Computed values

With BEEF-vdW, Reuss's bound, as under hydrostatic pressure, we obtain for Ba2YCu4O8 (space group Cmmm) an incompressibility of 88 GPa. Measurements on it find a bulk modulus of 108.4 GPa (powder, synchrotron X-ray diffraction in helium at room temperature).
With HSE06, we obtain for Th3P4-type La3S4 an incompressibility of 84 GPa. As measured, La3S4 (I-43d) has a bulk modulus of 74 GPa.
With PET-OMAD, Reuss's bound at 300 K, on a structure that the potential relaxed and DFT didn't, we obtain for cubic Hf3N4 (space group I-43d) an incompressibility of 232 GPa. Experimentally, it has a bulk modulus of 227 GPa (cubic (c-Hf3N4)).
Calculations on zircon-type LuPO4 (space group I4_1/amd) with PET-MAD, Reuss's bound at 300 K, on a structure that the potential relaxed and DFT didn't yield an incompressibility of 137 GPa. Experiment gives it a bulk modulus of 184 GPa (powder, high-pressure X-ray diffraction).
Calculations on dwornikite (NiSO4·H2O) with PET-OMat, Reuss's bound at 300 K, on a structure that the potential relaxed and DFT didn't yield an incompressibility of 54 GPa. Experimentally, it has a bulk modulus of 60 GPa (monoclinic kieserite type (alpha), high-pressure crystallography).
With MS2, we obtain for Na3Li(SO4)2·6H2O (space group R3c) an incompressibility of 33 GPa.
Calculations on zinc-blende CdTe (space group F-43m) with PET-OMAD, Reuss's bound at 300 K, on a structure that the potential relaxed and DFT didn't yield an incompressibility of 39 GPa. When it is measured, the bulk modulus is 42.9 GPa.
Calculations on AgAuTe4 (space group P2/c) with r2SCAN yield an incompressibility of 31 GPa. In experiments on AgAuTe4 (P2/c), the bulk modulus is 41.1 GPa (low-pressure monoclinic P2/c, single crystal, 300 K, high-pressure XRD).
Calculations on rutile (TiO2) with rVV10 yield an incompressibility of 212 GPa. When TiO2 (P42/mnm) is measured, the bulk modulus is 210 GPa (rutile).
With PBEsol, we obtain for euclase (BeAlSiO4(OH)) an incompressibility of 147 GPa. As measured, it has a bulk modulus of 159 GPa (euclase, single crystal, isothermal, pressure derivative assumed 4, static compression).
Calculations on YAB (YAl3(BO3)4) with RPBE, Reuss's bound, as under hydrostatic pressure yield an incompressibility of 165 GPa.
Calculations on otavite (CdCO3) with vdW-DF-cx yield an incompressibility of 101 GPa. When it is measured, the bulk modulus is 97 GPa (calcite structure, powder, 300 K, high-pressure energy-dispersive XRD).
Calculations on chalcopyrite-type ZnGeP2 with vdW-DF-cx yield an incompressibility of 81 GPa. In the lab, it shows a bulk modulus of 79 GPa (energy-dispersive x-ray diffraction in a diamond anvil cell).
With BEEF-vdW, we obtain for CdSb (space group Pbca) an incompressibility of 34 GPa.
With LAK, we obtain for fluorite-type SrCl2 an incompressibility of 42 GPa. When SrCl2 (Fm-3m) is measured, the bulk modulus is 37.04 GPa (fluorite, single crystal, 300 K, isothermal, resonance).
With B3LYP, we obtain for Be3Mn4Si3O12S (space group P-43n) an incompressibility of 118 GPa. In the lab, it shows a bulk modulus of 111 GPa (helvite, single crystal, single-crystal compression).
Calculations on BeAl2O4 (space group Pnma) with MS2 yield an incompressibility of 234 GPa. When BeAl2O4 (Pnma) is measured, the bulk modulus is 240 GPa (chrysoberyl, single crystal, 298 K, adiabatic).
With AFQMC, under hydrostatic pressure, we obtain for B1 SrSe (cell and ions relaxed in r2SCAN+rVV10) (remark: in a supercell of 8 atoms, carried to the infinite crystal by the RPA) an incompressibility of 46 GPa. In the lab, it shows a bulk modulus of 45.2 GPa (powder).
With r2SCAN, we obtain for rock-salt MgO an incompressibility of 167 GPa. In experiments on it, the bulk modulus is 160 GPa (periclase, isothermal).
Calculations on portlandite Ca(OH)2 with PBE+D3 yield an incompressibility of 39 GPa. As measured, it has a bulk modulus of 32.4 GPa (trigonal portlandite (brucite group), single crystal, Brillouin spectroscopy).
With PET-MAD, Reuss's bound at 300 K, on a structure that the potential relaxed and DFT didn't, we obtain for hexagonal MgB2 an incompressibility of 93 GPa. In experiments on it, the bulk modulus is 155 GPa (hexagonal MgB2 (AlB2 type), powder, 300 K, synchrotron x-ray diffraction in diamond anvil cell).
With LDA, we obtain for galena (PbS) (space group Fm-3m) an incompressibility of 64 GPa. In the lab, it shows a bulk modulus of 52 GPa.
With rVV10, we obtain for TbB4 (space group P4/mbm) an incompressibility of 179 GPa. Measurements on it find a bulk modulus of 176.1 GPa (powder, 295 K, diamond-cell XRD to 10 GPa).
Calculations on cubic perovskite TlMnCl3 (space group Pm-3m) with HSEsol yield an incompressibility of 40 GPa.